Calculated properties

Task: estimate the PBE+U result for La4CuMn3O12 [P-1].
Answer: volume 12.3 Å³/atom

As measured, IrTe (P63/mmc) has a volume of 18.09 Å³/atom (diffraction).
Task: estimate the r²SCAN+rVV10 result for IrTe [P6_3/mmc].
Answer: volume 20.1 Å³/atom

Task: estimate the r²SCANh result for RbNaMoO4 [P3].
Answer: magnetic moment 0.00 μB/atom

Q: What does hybrid DFT (HSE06) give for LaCeFe2O6 [Pmc2_1]?
A: The largest atomic moment is 3.97 μB and the magnetisation is 0.00 T.

Q: What does HSEsol give for YScS3 [Pnma]?
A: The theoretical band gap is 2.62 eV.

Task: estimate the HSEsol result for BaCd2P2 [I4/mmm].
Answer: volume 23.9 Å³/atom

Task: estimate the DD-r²SCANH with spin-orbit coupling result for Bi3O4Br [P4/mmm].
Answer: excess of the least direct gap over the band gap by DD-r2SCANH 0.61 eV

Q: What does r²SCAN+rVV10 give for Mo3Si4O8S6 [P-62m]?
A: The bulk modulus is 65 GPa.

Q: What does hybrid DFT (HSE06) give for CdAl2SnN4 [Pc]?
A: The theoretical least direct gap is 2.57 eV.

Task: estimate the DFT (PBE) result for silicon dicarbodiimide (Si(CN2)2) [P-4n2].
Answer: theoretical band gap 4.37 eV

Q: What does DFT (PBE) give for HfGe2O6 [P4_2/mnm]?
A: The density is 7.17 g/cm³ and the cohesive energy is 5.76 eV/atom.

Task: estimate the DFT (r2SCAN) result for GdAgCuI5 [C2].
Answer: density 5.30 g/cm³, energy above competing phases 39 meV/atom and cohesive energy 3.03 eV/atom

Q: What does DFT (PBE) give for Hf2Al3C3N [P6_3/mmc]?
A: The shear modulus is 125 GPa and the Young's modulus is 308 GPa.

Q: What does r²SCAN+U+rVV10 fit to orders give for K3Cr4F12 [R-3] (transition: Curie)?
A: The mean-field Curie temperature by the fit to orders is 291 K, the Curie-Weiss temperature by the fit to orders is 249 K, the magnon bandwidth by the fit to orders is 108 meV and the spin-wave stiffness by the fit to orders is 83 meV Å².

Q: What does PBEsol+DMFT at 600 K, paramagnetic give for V3O5(OH) [Cm] (double counting: following, kelvin: 600)?
A: The paramagnet's gap by DMFT is 0.0 eV, the paramagnet's largest lasting local moment along one axis by DMFT is 2.8 μB and the largest instantaneous local moment along one axis by DMFT is 2.96 μB.

Experiment gives WO3 (P21/c) a density of 7.16 g/cm³ (crystalline, approximate).
Task: estimate the r²SCAN+D4 result for WO3 [R3].
Answer: density 7.28 g/cm³

Q: What does DFT (r2SCAN) give for Cs2K2Au2O [I4/mmm]?
A: The density is 5.00 g/cm³, the energy above competing phases is 0 meV/atom and the cohesive energy is 2.53 eV/atom.

Task: estimate the r²SCAN+rVV10 result for CsMgScSe3 [Cmcm].
Answer: magnetic moment 0.00 μB/atom

Task: estimate the r²SCAN+U result for tetragonal V2O(PO4).
Answer: formation energy -2.52 eV/atom

Task: estimate the G0W0 from r²SCAN, before the exciton result for LS2 (Li2Si2O5) [Ccc2].
Answer: theoretical band gap by G0W0, before the exciton 8.97 eV

Q: What does DFT (r2SCAN) give for La2CuInO6 [P2_1/c]?
A: The theoretical least direct gap is 0.80 eV.

Task: estimate the r²SCAN+rVV10 result for La2Sb2AsTe [P4/nmm].
Answer: formation energy -1.25 eV/atom

Q: What does DFT (PBE) give for MgNi2H3 [I4/mmm]?
A: The bulk modulus is 124 GPa.

Task: estimate the DFT (r2SCAN) result for Li9Sm3Zn4 [P4/mmm].
Answer: density 3.77 g/cm³, energy above competing phases 30 meV/atom and states at Fermi level 0.53 per eV per atom